MEAM (force field) run on Cu3Au-type TiPt3, ε_[001] = +1%, uniaxial finished: cell volume per atom = 15.4 Å³/atom; vs lab value: unstrained TiPt3 (Pm-3m): volume 14.80 Å³/atom (diffraction)
PBEsol run on ordered SnSe0.5Te0.5 in P4/mmm, tetragonal (remark: without LO-TO splitting) finished: highest phonon wavenumber at q = 0 (without LO–TO splitting) = 92 cm-1